## antifluorite magnesium plumbide, +1.5% biaxial (001) strain at constant perpendicular cell length
DFT-PBE results
mean nearest-neighbour (NN) spacing: 3.024 Å
shortest Pb nearest-neighbour distance: 3.024 Å
longest Pb bond length in the first coordination shell: 3.024 Å

## orthorhombic perovskite calcium manganite
DFT (LDA) results
remark: not the ground state
largest single-site spin moment (m_max): 2.540 μB
E − E(P63/mmc): -108.3 meV per atom
measured: ordered moment = 2.6 μB (for Mn)

## Li2VNbO6 [P4/m, #83]
SevenNet-l3i5 (machine-learned potential) results
remark: without LO-TO splitting
maximum zone-center phonon frequency (no LO-TO splitting): 824 cm-1

## Si2CGe [P-4m2], +2% biaxial strain in the (001) plane, other dimensions held
WC results
electronic density of states near the Fermi level (within about 0.2 eV): 0.163 states/eV per atom

## ZrPtS4 [C2/m, #12], under uniaxial strain of -1.6% in the [001] direction
PET-OMAD-S+D3(BJ) (machine-learned potential) results
V/N: 18.5 A^3/atom

## HfNb2O6 [P-3m1, #164]
DFT-PBEsol results
ΔE_f: -2.85 eV/atom

## Ga3Al3NP5 [Cm, #8], +3% [010] uniaxial strain, lateral dimensions fixed
PBE0@PBE results
theoretical E_g: 1.26 eV

## magnesium oxide (MgO)
GW (G0W0 from PBE) results
theoretical minimum direct band gap: 7.300 eV
measured: band gap = 7.83 eV (rock salt)

## NbV4MoC6 [P-6m2, #187]
DFT-PBE results
electronic density of states near the Fermi level (within about 0.4 eV): 0.729 states/eV per atom
spin polarisation in the vicinity of the Fermi level: -1.62 %
largest single-site spin moment (m_max): 0.465 μB

## AgBiCl4 [C2/m, #12]
PET-MAD-S 1.6+D3(BJ) (machine-learned potential) results
V/N: 27.2 A^3/atom

## Ni3Fe [I4/mmm, #139]
DFT-PBE results
electronic density of states near the Fermi level (within about 0.2 eV): 1.015 states/eV per atom
mean Fermi velocity ⟨v_F⟩: 2.375 10⁵ m/s
spin polarisation in the vicinity of the Fermi level: -68.64 %
largest single-site spin moment (m_max): 2.866 μB
E − E(Pm-3m): 17.98 meV per atom
measured: Ni3Fe (Pm-3m): ordered moment = 2.75 μB (for Fe, neutron diffraction)

## Mo4SSe7 [Pm, #6]
GFN1-xTB (tight binding) results
remark: doubtful: it relaxed to a cell whose proportions differ from the given one's by over 8%
theoretical E_g: 0.94 eV

## Fe2PtNi5 [Pmmm]
DFT-PBE results
V/N: 11.8 A^3/atom

## SnBiSbSe4, two-dimensional structure
HSE06@PBE results
remark: doubtful
valence band maximum below the vacuum level: 5.47 eV

## cubic double perovskite Sr2ZnMoO6
DFT-PBEsol results
theoretical minimum direct band gap: 2.273 eV

## Ga3PAs2 [Imm2, #44], [010], [100] shear strain component = +3.38%
SevenNet-l3i5 (machine-learned potential) results
strain energy E_s: 1.849 meV per atom
shear stress component: 0.780 GPa

## AuCu5Br6 [P3m1, #156]
SevenNet-0 (machine-learned potential) results
softest optical mode frequency at q = 0 (negative if unstable): -60.32 cm-1

## BaPbO3 [Imma], +1% uniaxial strain along [100]
HSE06@PBE results
remark: doubtful: the k-points may have missed a band edge, or a crossing of bands
theoretical E_g: 0.46 eV

## lanarkite-type dilead molybdate
SevenNet-l3i5 (machine-learned potential) results
V/N: 18.7 A^3/atom
measured: volume = 16.98 Å³/atom (diffraction)

## GeSi9 [I-4m2]
GFN1-xTB (tight binding) results
remark: doubtful
electron band mass: 0.35 m0

## TaW2Mo2 [C2/m, #12], (001) plane strained biaxially by +1.6%
EAM (force field) results
strain energy E_s: 11.68 meV per atom
⟨σ_∥⟩ (tension positive): 7.165 GPa

## ZnInGaTe4 [C2, #5]
PET-OMat-S (machine-learned potential) results
ΔE_f: -0.39 eV/atom

## CdZn2SeTe2 [Cm], +2.4% biaxial strain in the (010) plane
PBE0@PBE results
theoretical minimum direct band gap: 1.871 eV

## Sn3Si3N8 [Pm, #6], (010) plane strained biaxially by +2.4%
DFT-PBEsol results
electron band mass: 0.27 m0

## HZO (HfZrO4) [R-3m, #166], external pressure of 6 GPa
DFT-r2SCAN results
V/N: 10.6 A^3/atom

## trichromium silicide (Cr3Si) [Pm-3n, #223], (110) plane strained biaxially by +1%
SCAN results
electronic density of states near the Fermi level (within about 0.2 eV): 0.658 states/eV per atom

## wurtzite cadmium oxide
DFT-r2SCAN results
compression modulus: 101 GPa
measured: CdO (halite, Fm-3m): bulk modulus = 148 GPa (static compression)

## Ga2AlSb3 [I-4m2, #119], (001) plane strained biaxially by -2%
DFT-PBEsol results
relative change in the (001) interplanar spacing: 1.861 %

## TiTaAl2 [Pmmm]
DFT-PBEsol results
remark: without LO-TO splitting
maximum zone-center phonon frequency (no LO-TO splitting): 320 cm-1

## Mn3Cu2O5 [R-3m, #166]
DFT-PBE results
electronic density of states near the Fermi level (within about 0.2 eV): 0.412 states/eV per atom
spin polarisation in the vicinity of the Fermi level: 98.79 %
largest single-site spin moment (m_max): 3.781 μB

## Sr2PbSnO6 [Fm-3m]
rSCAN results
remark: doubtful: it includes the strain energy of another functional's geometry
ΔE_f: -2.16 eV/atom

## HfZrSi2O8 [Pmm2, #25], lattice parameters set to HfZrTi2O8 values
DFT-PBE results
theoretical E_g: 1.39 eV